ZnIn2GeO6 (P-3m1) | MACE-MPA-0+D3(BJ) (machine-learned potential) | lowest zone-center optical phonon frequency (negative if imaginary) -32.71 cm⁻¹
NiTa2S2O4 (Cm) | HSE06 | magnetization M 0.22 μ_B/atom
HfPdAuGa (F-43m, cubic) | r2SCAN | volume 17.0 Å^3/atom
SnGeO4 (Pmmm), +3% uniaxial strain along [100] | HSE06 | calculated direct band gap 2.555 eV | E_strained − E_unstrained 10.32 meV atom⁻¹ | σ (uniaxial, tension positive) 10.09 GPa
CsLiZnO2 (I-4m2, tetragonal) | HLE16 | average ε∞ 3.023 | direction-averaged n(0) 1.739 | birefringence (ne − no) -0.034
In5P2As3 (Imm2) | PBEsol (remark: without LO-TO splitting) | top zone-centre optical mode 318 cm⁻¹
NiCo2GeSi2 (P4mm) | PBEsol | single-crystal elastic constant C44 -4.05 GPa | maximum site-projected spin moment 0.116 μB
beryllium monosulfide (P4/nmm, tetragonal), on the lattice of BeSe | AK13 | calculated band gap 4.94 eV; vs measured: unstrained BeS (F-43m): band gap = 5.5 eV
MgSc2O4 (Fd-3m, cubic) | HSE06 | calculated band gap 5.69 eV
scheelite-type calcium molybdenum oxide (I41/a, tetragonal), +3% biaxial strain in the (110) plane | LDA | E_strained − E_unstrained 9.515 meV atom⁻¹ | average in-plane stress (tensile positive) 4.131 GPa
ordered InP0.5As0.5 (R-3m, rhombohedral) | r2SCAN (remark: without LO-TO splitting) | top zone-centre optical mode 363 cm⁻¹
Hf4C2SbP (P-6m2, hexagonal) | PET-OMat-S (machine-learned potential) | single-crystal elastic constant C44 105.3 GPa | ν_VRH 0.266 | polycrystalline longitudinal elastic wave velocity vl 4.957 km/s | isotropic aggregate VS 2.797 km/s | ΘD (elastic) 365.1 K
Li2H4O2BrI (Pmm2), +1% uniaxial strain along [001] | mTASK | calculated direct band gap 7.107 eV
La6BiO12 (R-3) | r2SCAN | lowest zone-center optical phonon frequency (negative if imaginary) 91.58 cm⁻¹
half-Heusler HfRhBi | mTASK | conduction-band effective mass 0.12 m0
Ag2HgSiS3Se (Cm, monoclinic) | PBEsol | isotropic aggregate VS 1.713 km/s | ΘD (elastic) 203.9 K
Sn2Ge3S2Se3 (R3m, rhombohedral), at 0.5 GPa | PET-OMat-S (machine-learned potential) (remark: without LO-TO splitting) | top zone-centre optical mode 252 cm⁻¹
Au3VTe4 (P-43m, cubic) | LDA (remark: doubtful) | conduction-band effective mass 1.24 m0
Ga3AlN3Sb (R3m, rhombohedral) | PET-OMat-S (machine-learned potential) (remark: doubtful: the cell is unstable against strain in DFT) | bulk modulus B0 89 GPa
CdZn3Te4 (P-4m2), +0.8% biaxial strain in the (001) plane | SevenNet-0 (machine-learned potential) | E_strained − E_unstrained 0.507 meV atom⁻¹ | average in-plane stress (tensile positive) 0.321 GPa
NbS2H (R3m, rhombohedral) | RPA@r2SCAN | enthalpy of formation -0.99 eV atom⁻¹
rock-salt scandium(III) nitride, -3% biaxial strain in the (110) plane | HSE06 | calculated direct band gap 1.686 eV | E_strained − E_unstrained 34.36 meV atom⁻¹ | average in-plane stress (tensile positive) -16.97 GPa; vs measured: unstrained ScN (rock-salt, Fm-3m): smallest direct gap = 2.1 eV
Ta2Ti3CN4 (P-6m2) | LDA (remark: doubtful: it includes the strain energy of another functional's geometry) | enthalpy of formation -1.44 eV atom⁻¹
ordered CdS0.5Se0.5 (P-4m2, tetragonal), +1.5% biaxial strain in the (110) plane | HSE06 | calculated direct band gap 1.658 eV
Na3Ir3Se5S (Cm, monoclinic) | PBEsol (remark: doubtful) | conduction-band effective mass 0.28 m0
ordered Sc0.5Ga0.5N (R-3m, rhombohedral), +2% uniaxial strain along [0001] | TM | calculated direct band gap 2.756 eV
Cs4TlI4Cl (I4) | PET-OMat-S (machine-learned potential) | bulk modulus B0 9 GPa
HfScPdAu3 (Imm2) | PET-OMat-S (machine-learned potential) | isotropic aggregate VS 1.963 km/s | ΘD (elastic) 248.9 K
tetradymite (Bi2Te2S), -3% uniaxial strain along [11-20], other dimensions held | DD-r2SCANH+SOC | calculated direct band gap 0.310 eV; vs measured: unstrained Bi2Te2S (R-3m): band gap = 0.22 eV (polycrystal, from the Seebeck coefficient against temperature)
ordered Al0.5Ga0.5Co (Fm-3m, cubic) | PET-OMat-S (machine-learned potential) | lowest zone-center optical phonon frequency (negative if imaginary) 217.4 cm⁻¹
NbMoPd (P4/nmm), -1% biaxial strain in the (001) plane | r2SCAN | perpendicular strain ε⊥ along the (001) normal 1.125 %
PbGe5 (Imm2, orthorhombic) | HSE06 (remark: without LO-TO splitting) | top zone-centre optical mode 285 cm⁻¹